Computed values

| Compound | Symmetry | System | Theory | Remark | Calculated E_g [eV] | observed |
|---|---|---|---|---|---|---|
| Zr3GeO8 | Pmmm | +1% uniaxial deformation along [010] | HSE06@PBE | - | 3.07 | - |
| MgSnO3 | R32 | +2.4% uniaxial strain along [11-20] | HSE06@PBE | - | 3.81 | MgSnO3 (phase not stated): optical gap 3.38 eV (film, direct allowed, spray-deposited from 1:1 Mg:Sn solution, annealed at 500 C, Tauc plot) |
| chalcopyrite CdSiAs2 | - | - | HSE06@PBE | - | 1.01 | band gap 1.51 eV (chalcopyrite) |
| SiGe | P3m1 | +1.5% biaxial strain in the (11-20) plane | PBEsol | - | 0.17 | Si0.5Ge0.5 (alloy, amorphous): optical gap 1.45 eV (film, hydrogenated a-Si,Ge:H, about 50 at.% Ge, glow discharge, Tauc plot) |
| ScInN2 | R-3m | -4.5% uniaxial deformation along [0001] | HSE03 | - | 3.00 | - |
| HgMgSeTe | R3m | [11-20], [0001] shear strain component = +2.25% | GW (G0W0 from PBE) | - | 0.87 | - |
| rock salt BaS | - | +1% uniaxial deformation along [110] | B3LYP | - | 3.59 | unstrained BaS (Fm-3m): band gap 3.88 eV |
| CSiO4 | P-6m2 | - | HSE06@PBE | - | 7.42 | - |
| K4SnO4 | P-1 | -1.5% biaxial strain in the (001) plane, other dimensions held | HSE06@PBE | - | 4.16 | - |
| Ba4Zr3SnO12 | P4/mmm | +2% biaxial strain in the (001) plane, other dimensions held | vdW-DF-cx | - | 2.37 | - |
| Sc2GeSiO7 | C2/m | ordered C2/m structure with 0% unlike-atom pairs | LDA | - | 4.25 | - |
| Sn3Ge4Te7 | C2/m | - | optB86b-vdW | doubtful: the gap is so narrow that the bands may be crossed or inverted | 0.14 | - |
| NbWTi2O8 | P2/m | (010) plane strained biaxially by +1% | PBEsol | - | 0.00 | - |
| MgS | P63mc | - | LDA | - | 3.21 | - |
| Sr2HfPbO6 | P4/mmm | under an applied pressure of 6 GPa | PBEsol | - | 2.29 | - |
| HfCl4 | P2/c | - | HSEsol | - | 5.12 | - |
| anti-CdI2-type Ag2F | - | - | LDA | - | 0.00 | band gap 0 eV (a metal, no gap) |
| Cu2Sb-type MnAlGe | P4/nmm | -3% uniaxial deformation along [001] | PBE | - | 0.00 | unstrained MnAlGe (P4/nmm): band gap 0 eV (metallic, no gap) |
| Li4Cl3Br | C2/m | (010) plane strained biaxially by -2.4% | PBE0@PBE | - | 7.89 | - |
| h-BN | P63/mmc | - | HSE06@PBE | - | 4.81 | band gap 5.9 eV (hexagonal) |
| SrCd2Sb2 | P-3m1 | on the lattice of BaCd2Sb2 | PW91 | - | 0.00 | - |
| Hg4SSe2Te | P3m1 | - | PBE0 | doubtful: the k-mesh, or the interpolation on it, may be too coarse | 0.70 | - |
| Sr2InTaO6 | C2/m | - | r²SCAN | - | 4.37 | Sr2InTaO6 (P21/c): band gap 3.84 eV (powder, diffuse reflectance) |
| Ru4GeSi3 | R3 | - | vdW-DF-C09 | - | 0.18 | - |